Computed values

alpha-Sn; r2SCAN (remark: without LO-TO splitting); highest zone-center phonon: 189 cm⁻¹; vs observed: Sn (diamond cubic (alpha-Sn), Fd-3m): highest zone-centre phonon = 198 cm⁻¹ (film, 300 K, Raman spectroscopy)
K2ReBr6 (Fm-3m), lattice parameters set to K2ReCl6 values; r2SCAN; shear modulus (Hill average): 17.35 GPa; Young's modulus (Hill average): 46.16 GPa; elastic constant C11: 60.43 GPa; elastic constant C12: 37.64 GPa; elastic constant C44: 23.01 GPa; largest spin moment on one atom: 2.461 μB
Ag2TaNbO6 (R3), +2% biaxial strain parallel to (0001); PBEsol; electron effective mass: 0.71 electron masses
In3BP4 (P-43m); PBEsol; Poisson's ratio (Hill average): 0.287; Vickers hardness (empirical estimate): 6.164 GPa; longitudinal speed of sound in a polycrystal: 5.391 km/s; transverse speed of sound in a polycrystal: 2.948 km/s; elastic Debye temperature: 353.8 K
In2PAs (P3m1); SevenNet-l3i5 (machine-learned potential); volume: 28.0 Å³ per atom
In2SeS, isolated sheet; r2SCAN (remark: doubtful); electron affinity: 4.27 eV
HfZrO4 (Cmmm); r2SCAN; volume: 12.6 Å³ per atom
AgCo (R-3m); PBE; magnetic moment: 0.86 μB per atom